DFT results

[WC] orthorhombic AgAlO2, +1.2% biaxial strain in the (010) plane: volume per atom = 12.8 Å^3/atom; vs lab value: unstrained AgAlO2 (Pna21): volume = 12.73 Å³/atom (diffraction)
[GGA-PBE] AlMoGeN in P-6m2, #187, at 1.5 GPa: N(E) within ~0.2 eV of EF = 0.503 states/eV per atom
[mBJ] TiGe2N4 in R3m: calculated band gap Eg = 2.32 eV
[PET-MAD-S 1.6 (machine-learned potential)] Ta3WMo4N4 in P4mm, #99, +1.5% biaxial strain in the (001) plane: volume per atom = 12.5 Å^3/atom
[GGA-PBE] Ti2NbVN4 in C2/m, #12, +1.6% biaxial strain in the (100) plane, other dimensions held: calculated band gap Eg = 0.00 eV
[GGA-PBE] HfZr2TiS8 in Amm2, #38: density = 3.451 g/cm3, mean NN distance = 2.442 Å, unit-cell parameter a = 3.621 Å, b = 9.997 Å, average distance from the S site to its 2 nearest neighbors = 2.480 Å
[r²SCAN] CuRuIrNi in F-43m, #216: N(E) within ~0.2 eV of EF = 1.100 states/eV per atom, mean magnitude of the group velocity on the Fermi surface = 2.108 10⁵ m/s
[LDA] TaVSe5 in I4mm, #107: magnetization M = 0.00 μ_B/atom
[PBE0] WMoSe4 in Pmmn, -4.5% uniaxial strain along [001]: calculated band gap Eg = 2.04 eV; vs lab value: Mo0.5W0.5Se2 (monolayer, P63/mmc): optical gap = 1.65 eV (monolayer, 12 K, photoluminescence)
[GGA-PBEsol] TiW4 in Fmmm, #69, +1.6% biaxial strain in the (001) plane: volume per atom = 16.0 Å^3/atom
[GGA-PBEsol] Ga3AlAs4 in Pm: volume per atom = 23.0 Å^3/atom
[GGA-PBEsol] TaMoSe2Te2 in P3m1, #156: N(E) within ~0.2 eV of EF = 0.520 states/eV per atom
[GGA-PBEsol] SnSiGe2 in P-4m2: unit-cell parameter a = 4.110 Å, c lattice constant = 5.851 Å, density = 4.906 g/cm3, mean NN distance = 2.485 Å
[GGA-PBEsol] Ta2N2PI in Pc, #7: N(E) within ~0.4 eV of EF = 0.391 states/eV per atom
[PET-OMAD-S (machine-learned potential)] TaNb2C3 in Immm, #71, -1% biaxial strain in the (001) plane: volume per atom = 10.9 Å^3/atom
[PBE+D3(BJ)] Cu3Zn3OS5 in P3m1, #156: heat of formation = -0.38 eV per atom
[PET-OMAD-S (machine-learned potential)] ScBN2 in P4/mmm, #123: volume per atom = 9.1 Å^3/atom
[LAK] AgCu5Pb2 in Amm2, #38 (remark: doubtful: it includes the strain energy of another functional's geometry): heat of formation = 0.24 eV per atom
[rVV10] Ge2SSe in Pmn2_1, #31: minimum optical phonon frequency ω_min at the Γ point (imaginary modes negative) = 31.23 cm^-1
[GGA-PBEsol] Ni3Al4 in C2/m, #12, +0.75% shear strain between [001] and [010]: mean NN distance = 2.392 Å, shortest bond length from Al to its first coordination sphere = 2.375 Å, largest Al–ligand distance in the first coordination shell = 2.491 Å
[GGA-PBEsol] Pb3SnSe4 in Cmmm: density = 7.870 g/cm3, mean NN distance = 3.014 Å, unit-cell parameter a = 8.582 Å, b = 12.12 Å, c lattice constant = 4.284 Å, average distance from the Se site to its 6 nearest neighbors = 3.032 Å
[GGA-PBEsol] BaFeSnTe4 in I-4, #82: highest spin moment of any atom = 3.202 μ_B
[LDA] KMnP in P4/nmm, #129, -1.5% biaxial strain in the (001) plane (remark: not the ground state): magnetization M = 0.52 μ_B/atom
[r²SCAN] Sc3AlN4 in C2/m, #12: unit-cell parameter a = 9.789 Å, b = 4.449 Å, c lattice constant = 8.826 Å, density = 4.216 g/cm3, mean NN distance = 2.135 Å, conventional unit cell angle β = 116.8 degrees